Simulation summary

crystal; space group; measured; method; theoretical band gap [eV]
C₂₀H₂₄CuN₁₈O₈; P1̄; -; HSE06; 3.7
Fr4NaCd3F12; Im-3m; -; r2SCAN; 0.0
V5Mo2; C2/m; -; r2SCAN; 0.0
PuSiPO; Pmc2₁; -; HSE06; 0.0
Ag₂CdGeS₄; Pmn2₁; Ag2CdGeS4 (Pna21): band gap = 2.32 eV (UV/vis/NIR diffuse reflectance); HSE06; 1.8
LiNiCo2F8; Cmmm; -; r2SCAN+U; 0.0
Pd₅RhTe₁₂; C2/m; -; r2SCAN+rVV10; 0.0
Li2AcPuO6; R-3; -; r2SCAN+U; 2.3